First-principles data

Nb2V4O9 (P1) was studied in DFT-HSE06, where its theoretical E_gap equals 1.00 eV.

WBi (P3m1) was studied in r2SCAN+rVV10, where its theoretical E_gap equals 0.00 eV.

Sc3BSe6 (P1) was studied in r2SCAN+rVV10, where its theoretical E_gap equals 0.00 eV.

Within DFT-r2SCAN, Sc4Mg3Ag3 (P4mm) is found to have a theoretical E_gap of 0.00 eV.

MnPdGe2 (Cmc2_1) was studied in DFT-r2SCAN, where its theoretical E_gap equals 0.00 eV.

Within r2SCANh, diindium tritelluride (P6_122) is found to have a theoretical E_gap of 1.63 eV. When In2Te3 (sphalerite, high-temperature, F-43m) is measured, the band gap is 1.0 eV (298 K, approximate).

Within DFT-r2SCAN, Mn2Nb20O17 (I4/mmm) is found to have a theoretical E_gap of 0.00 eV.

Within DFT-HSE06, RbSc3In3(NO2)F20 (P-1) is found to have a theoretical E_gap of 5.71 eV.

Ga3O2N (Cmce) was studied in DFT-r2SCAN, where its theoretical E_gap equals 2.24 eV.

Si3As2S3 (P1) was studied in r2SCAN+rVV10, where its theoretical E_gap equals 1.33 eV.

Within DFT-HSE06, K2Ru2O3(PO4)2 (R32) is found to have a theoretical E_gap of 2.17 eV.

Within DFT-r2SCAN, SrTiTeO5 (Pc) is found to have a theoretical E_gap of 2.01 eV.

MgAl2Se4 (P-3m1) was studied in DFT-HSE06, where its theoretical E_gap equals 2.09 eV.

rhombohedral aluminium carbide was studied in DFT-HSE06, where its theoretical E_gap equals 2.15 eV. When it is measured, the band gap is 2.3 eV (single crystal, optical absorption).

LiInSnP2S (Pca2_1) was studied in DFT-HSE06, where its theoretical E_gap equals 2.20 eV.

B2As (Fddd) was studied in r2SCAN+rVV10, where its theoretical E_gap equals 1.85 eV.

Mn2VGe (Fm-3m) was studied in DFT-r2SCAN, where its theoretical E_gap equals 0.00 eV.

Within HSE06+D3, CoMoF7 (Imma) is found to have a theoretical E_gap of 2.42 eV.

Ba2Ti2Te5 (I4/mmm) was studied in DFT-r2SCAN, where its theoretical E_gap equals 0.00 eV.

Within DFT-HSE06, BaCuNbS4 (I-4) is found to have a theoretical E_gap of 2.66 eV.

Ba5Ti4Ge(BO3)10 (C2/c) was studied in DFT-HSE06, where its theoretical E_gap equals 4.39 eV.

Within r2SCAN+U, CuFeHf2O6 (P2_1/c) is found to have a theoretical E_gap of 0.86 eV.

RbKBa5MgFe4W2O19 (P6_3mc) was studied in DFT-HSE06, where its theoretical E_gap equals 3.27 eV.

Within r2SCAN+rVV10, ZnPdGa2Te5 (P2_1) is found to have a theoretical E_gap of 0.79 eV.